First-principles data

SiGe in #164; hybrid DFT (HSE06) (remark: doubtful: the step to a band edge, which was taken from another method's bands, may not hold here); calculated smallest valence-to-conduction band gap at the same k-point: 0.800 eV
SiGe$_3$C$_4$ in #215; GW (G0W0 from PBE); calculated smallest valence-to-conduction band gap at the same k-point: 2.415 eV
Cs$_2$PtC$_2$ in #164; DFT (PBE); calculated smallest valence-to-conduction band gap at the same k-point: 1.300 eV
KMgSb in #129, ε$_{biax}$ = -1% in the (001) plane; DFT (LDA); calculated smallest valence-to-conduction band gap at the same k-point: 1.370 eV
monoclinic ZrO2 in P21/c, +2.25% biaxial strain in the (001) plane; HSE06@PBE; calculated smallest valence-to-conduction band gap at the same k-point: 5.521 eV; vs experiment: unstrained ZrO2 (monoclinic, P21/c): smallest direct gap 5.3 eV (electron energy loss spectroscopy)
alpha-cristobalite SiO$_2$, uniaxial strain ε = -1% along [110]; DFT (PBEsol); calculated smallest valence-to-conduction band gap at the same k-point: 5.568 eV; vs experiment: unstrained SiO2 (P42/mnm): optical gap 8.75 eV (single crystal, 290 K, optical absorption threshold)
CdBe$_4$S$_5$ in #160; DFT (r2SCAN); calculated smallest valence-to-conduction band gap at the same k-point: 2.301 eV
Cd$_3$ZnSe$_4$ in #8, biaxially strained by +2% in the (010) plane, cell otherwise fixed; HSE06@PBE; calculated smallest valence-to-conduction band gap at the same k-point: 1.385 eV
GeZr$_2$O$_6$ in #5, uniaxial strain ε = +1.5% along [001]; PW91; calculated smallest valence-to-conduction band gap at the same k-point: 4.629 eV
HgBr in #139, uniaxial strain ε = +1.6% along [100]; HSE06@PBE; calculated smallest valence-to-conduction band gap at the same k-point: 3.353 eV
Sb$_2$S$_3$ in #62, uniaxial strain ε = +1.5% along [010]; PBE0; calculated smallest valence-to-conduction band gap at the same k-point: 2.477 eV; vs experiment: unstrained Sb2S3 (Pnma): smallest direct gap 1.72 eV (single crystal, optical absorption)
SnGeS$_4$ in #10; HSE06@PBE; calculated smallest valence-to-conduction band gap at the same k-point: 1.762 eV
chalcopyrite CuGaSe$_2$ in #122, uniaxial strain ε = +0.5% along [110]; DFT (PBEsol) (remark: doubtful: the gap is so narrow that the bands may be crossed or inverted); calculated smallest valence-to-conduction band gap at the same k-point: 0.110 eV; vs experiment: unstrained CuGaSe2 (chalcopyrite, I-42d): band gap 1.73 eV (low temperature)
Ru$_2$GeSi in #4, uniaxial strain ε = -2.25% along [010]; HSE06@PBE (remark: doubtful: the gap is so narrow that the bands may be crossed or inverted); calculated smallest valence-to-conduction band gap at the same k-point: 0.251 eV; vs experiment: unstrained RuSi0.5Ge0.5 (alloy, P213): band gap 0.2 eV (electrical transport)
Al$_5$PAs$_4$ in #8, in the unit cell of Ga$_5$PAs$_4$; DFT (r2SCAN); calculated smallest valence-to-conduction band gap at the same k-point: 2.283 eV
W3MoO12 in I4mm, +0.5% biaxial strain in the (001) plane; HSE06@PBE; calculated smallest valence-to-conduction band gap at the same k-point: 1.991 eV
wurtzite AlSb; DFT (PBEsol); calculated smallest valence-to-conduction band gap at the same k-point: 0.904 eV; vs experiment: AlSb (zincblende, F-43m): smallest direct gap 2.22 eV
beta-Si3N4 in P63/m; TASK; calculated smallest valence-to-conduction band gap at the same k-point: 6.226 eV; vs experiment: Si3N4 (γ, spinel, Fd-3m): band gap 5.05 eV
zinc-blende ZnSe in F-43m, +2% uniaxial strain along [111]; B3PW91; calculated smallest valence-to-conduction band gap at the same k-point: 2.431 eV; vs experiment: ZnSe (F-43m): band gap 2.7 eV (p-type)
YLuO$_3$ in #156, ε$_{biax}$ = +3.6% in the (0001) plane; DFT (PBE); calculated smallest valence-to-conduction band gap at the same k-point: 4.149 eV
tetragonal Mg₄SSeTe₂ in P-42m, +1% biaxial strain in the (001) plane, other dimensions held; HSE06@PBE; calculated smallest valence-to-conduction band gap at the same k-point: 2.621 eV
hexagonal diamond Si in P63/mmc, +3.6% biaxial strain in the (0001) plane; hybrid DFT (HSE06) (remark: doubtful: the step to a band edge, which was taken from another method's bands, may not hold here); calculated smallest valence-to-conduction band gap at the same k-point: 1.022 eV; vs experiment: unstrained Si (phase not stated): smallest direct gap 3.4 eV (4.2 K, at the Γ point)
In$_3$As$_2$Sb in #119; PBE0; calculated smallest valence-to-conduction band gap at the same k-point: 0.753 eV
RbScO$_2$ in #194, ε$_{biax}$ = -3% in the (0001) plane; HSEsol; calculated smallest valence-to-conduction band gap at the same k-point: 5.562 eV